Computed values

D019 Ti3Sn [P63/mmc]
functional: LAK
calculated band gap: 0.00 eV

monoclinic PbSn3O4 [Cm]
functional: rev-vdW-DF2
calculated band gap: 1.36 eV

trigonal Se, -1.2% equibiaxial strain in (10-10)
functional: mBJ
calculated band gap: 0.92 eV
experiment: unstrained Se (hexagonal selenium, P3121): band gap = 1.8 eV (quoted experimental value)

YLuO3 [R3c], +1.5% uniaxial strain along [11-20]
functional: PBE0
calculated band gap: 6.66 eV

Rh6B2Sn5 [P-62m]
functional: PBEsol
calculated band gap: 0.00 eV

cubic MgO [F-43m]
functional: PBE0@PBE
calculated band gap: 6.12 eV
experiment: MgO (Fm-3m): band gap = 7.83 eV

hexagonal SiS2 [P6222]
functional: HSE06@PBE
calculated band gap: 3.13 eV

orthorhombic Ca3CdO4 [Cmmm], -1.5% [100] uniaxial strain, lateral dimensions fixed
functional: GW (G₀W₀@PBEsol)
calculated band gap: 4.28 eV

Hg3P2 [Ia-3]
functional: HSE06
calculated band gap: 0.00 eV

PtS [P42/mmc], +1% biaxial strain in the (001) plane
functional: GW (G₀W₀@PBE)
calculated band gap: 1.19 eV
experiment: unstrained PtS (tetragonal, B17, P42/mmc): optical gap = 0.8 eV (polycrystal)

orthorhombic B3N2As [Imm2]
functional: r2SCAN
calculated band gap: 0.37 eV

monoclinic GeSi2N4 [Pm]
functional: PBEsol
calculated band gap: 3.66 eV

Ge2STe [R3m], +1% biaxial strain in the (10-10) plane
functional: HSE06@PBE
calculated band gap: 0.47 eV

NbP [I41md]
functional: rev-vdW-DF2
calculated band gap: 0.00 eV
experiment: band gap = 0 eV (a metal, no gap)

orthorhombic Pb2SnTiO6 [Amm2]
functional: HSE06
remark: doubtful: the step to a band edge, which was taken from another method's bands, may not hold here
calculated band gap: 3.18 eV

orthorhombic CaPbTi2O5S [Amm2]
functional: LDA
calculated band gap: 1.71 eV